crystal & symmetry & system & expt. & method & calculated direct gap E_g,dir [eV] \\
\hline
InGaAl2O6 & R3, rhombohedral & at a pressure of 5 GPa & - & HSE06@PBE & 5.293 \\
MgZrF6 & Fm-3m & at 5 GPa & - & GLLB-SC & 11.56 \\
Rb5Cl4I & P4/mmm, tetragonal & - & - & GW (G0W0@PBE) & 6.228 \\
GeBiSbTe4 & - & sheet, +2% uniaxial strain in its plane, at right angles to a shortest lattice vector, other dimensions held & - & HSE06 & 0.699 \\
RbCuTiN2 & P-4m2, tetragonal & +3% axial strain in the [100] direction & - & HSE06 & 1.893 \\
cubic BaZrO3 & Pm-3m & -2.4% uniaxial strain along [001] & unstrained BaZrO3 (cubic perovskite, Pm-3m): smallest direct gap = 4.89 eV (UV-visible transmittance) & PBE0@PBE & 5.874 \\
Ba2LaTaS6 & Fm-3m, cubic & at a pressure of 4 GPa & - & PBE & 0.626 \\
Zr3HfO8 & P-4m2, tetragonal & (001)-plane biaxial strain: +1.5% & - & HSE06@PBE & 5.978 \\